First-principles data

DFT (PBE) run on CSi2O6 (space group C2) (remark: without LO-TO splitting) finished: highest zone-center phonon frequency = 1150 cm-1
SevenNet-l3i5+D3(BJ) (machine-learned potential) run on tetradymite-type Sb2SeTe2 (remark: without LO-TO splitting) finished: highest zone-center phonon frequency = 186 cm-1; vs measured: highest zone-centre phonon 168 cm⁻¹ (rhombohedral tetradymite-type, 300 K, polarised micro-Raman)
DFT (r2SCAN) run on MoSSe, two-dimensional (2D) nanosheet, biaxial in-plane strain ε = +3% (remark: without LO-TO splitting) finished: highest zone-center phonon frequency = 410 cm-1
r2SCAN+D3(BJ) run on cubic perovskite RbZnF3 (space group Pm-3m, no. 221), (111) in-plane biaxial strain of +1.5% (remark: without LO-TO splitting) finished: highest zone-center phonon frequency = 370 cm-1
MACE-MPA-0 (machine-learned potential) run on LaFePS (space group P4/nmm, no. 129) (remark: without LO-TO splitting) finished: highest zone-center phonon frequency = 353 cm-1
GFN1-xTB (tight binding) run on GaP (space group P6_3mc, no. 186), in the InP lattice (remark: without LO-TO splitting) finished: highest zone-center phonon frequency = 242 cm-1; vs measured: unstrained GaP (zincblende, F-43m): highest zone-centre phonon 365 cm⁻¹ (quoted experimental phonon frequency)
DFT (PBE) run on LuTaO4 (space group P-4m2, no. 115) (remark: without LO-TO splitting) finished: highest zone-center phonon frequency = 638 cm-1
PET-OMAD-S+D3(BJ) (machine-learned potential) run on In2Al4AsPSb4 (space group P3m1, no. 156) (remark: without LO-TO splitting) finished: highest zone-center phonon frequency = 419 cm-1
DFT-LDA run on In2GaN3 (space group P-3m1), +1.5% biaxial strain in the (10-10) plane (remark: without LO-TO splitting) finished: highest zone-center phonon frequency = 561 cm-1
MACE-MPA-0 (machine-learned potential) run on LaSbO3 (space group P2_1/m, no. 11), in the LaAsO3 lattice (remark: without LO-TO splitting) finished: highest zone-center phonon frequency = 672 cm-1
DFT (r2SCAN) run on GeSi3O8 (space group C2/m, no. 12) (remark: without LO-TO splitting) finished: highest zone-center phonon frequency = 931 cm-1
DFT (PBEsol) run on tetragonal ZrO2, +2.4% [110] uniaxial strain (remark: without LO-TO splitting) finished: highest zone-center phonon frequency = 635 cm-1; vs measured: unstrained ZrO2 (tetragonal, P42/nmc): highest zone-centre phonon 648 cm⁻¹ (powder, Raman spectroscopy)
PET-MAD-S 1.6 (machine-learned potential) run on MoSiC2 (space group P3m1, no. 156) (remark: without LO-TO splitting) finished: highest zone-center phonon frequency = 808 cm-1
DFT (r2SCAN) run on SnGeO4 (space group Cmmm, no. 65) (remark: without LO-TO splitting) finished: highest zone-center phonon frequency = 808 cm-1
PBE+D3 run on Sn2GeSi (space group P-4m2, no. 115), (001) in-plane biaxial strain of -0.5% (remark: doubtful: the k-mesh, or the interpolation on it, may be too coarse; without LO-TO splitting) finished: highest zone-center phonon frequency = 316 cm-1
DFT (PBEsol) run on Zn2SeS (space group P-4m2, no. 115), ε_biax = +2% in the (001) plane, all other strains zero (remark: without LO-TO splitting) finished: highest zone-center phonon frequency = 268 cm-1